TiVO4 (C2/m) by r2SCAN+U+rVV10 → atomic volume 11.6 Å³/atom
Sc2Ti3CN4 (Cmcm) by DFT (r2SCAN) → atomic volume 10.3 Å³/atom
orthorhombic Ga1 Na1 S5 Zn3 (P2₁2₁2₁) by r2SCAN+rVV10 → atomic volume 19.6 Å³/atom
cubic Al1 Ir2 O1 Ti3 (Fd-3m) by DFT-PBEsol → atomic volume 13.3 Å³/atom
hexagonal Ge3 Mn5 (P6₃/mcm) by DFT (r2SCAN) → atomic volume 14.0 Å³/atom
orthorhombic Bi1 Ge1 Sc1 (Cmcm) by DFT (r2SCAN) → atomic volume 24.6 Å³/atom
Li3Bi3Te2O12 (Ia-3d) by DFT (r2SCAN) → atomic volume 12.4 Å³/atom
monoclinic Al1 In3 O6 (Cm) by DFT (r2SCAN) → atomic volume 12.8 Å³/atom
GaAsO4 (P2/c) by r2SCAN+rVV10 → atomic volume 9.3 Å³/atom [measured: GaAsO4 (P3121): volume = 13.61 Å³/atom (173 K, diffraction)]
cinnabar (HgS) (P3₂21) by r2SCAN+rVV10 → atomic volume 23.8 Å³/atom [measured: volume = 23.55 Å³/atom (diffraction)]
CaHfTa2O8 (C2/c) by hybrid DFT (HSE06) → atomic volume 12.4 Å³/atom
tetragonal As3 Cu1 Ga4 S2 (I-4m2) by DFT (r2SCAN) → atomic volume 21.1 Å³/atom
monoclinic Ca2 Hf3 O8 (C2/m) by DFT (r2SCAN) → atomic volume 14.1 Å³/atom
rhombohedral Ga1 Ge1 Se1 (R-3m) by vdW-DF-cx → atomic volume 24.2 Å³/atom
monoclinic Cu1 Na2 Pt1 Sn2 (P2₁/m) by DFT (r2SCAN) → atomic volume 21.2 Å³/atom
Ca6HfO8 (Cmmm) by hybrid DFT (HSE06) → atomic volume 14.3 Å³/atom
trigonal ZrMo₂O₈ (P-31c) by r2SCAN+rVV10 → atomic volume 15.3 Å³/atom [measured: ZrMo2O8 (C2/c): volume = 13.00 Å³/atom (diffraction)]
monoclinic Ca1 Na1 Nb1 O6 Zr1 (P2₁) by DFT (r2SCAN) → atomic volume 12.3 Å³/atom
monoclinic Rb1 S6 Sc4 (P2₁/m) by DFT (r2SCAN) → atomic volume 24.1 Å³/atom
LiNbO3-type ZnTiO3 (R3c) by hybrid DFT (HSE06) → atomic volume 10.2 Å³/atom
rhombohedral O1 Pb1 (R-3) by hybrid DFT (HSE06) → atomic volume 25.6 Å³/atom [measured: O1 Pb1 (P4/nmm): volume = 19.88 Å³/atom (300 K, diffraction)]
trigonal Ni1 Te14 Zr7 (P3) by DFT (r2SCAN) → atomic volume 30.3 Å³/atom
cubic Co7 Si4 Ti4 (P-43m) by DFT (r2SCAN) → atomic volume 12.1 Å³/atom
triclinic Mg8 Mo16 O55 Te1 (P1) by hybrid DFT (HSE06) → atomic volume 16.4 Å³/atom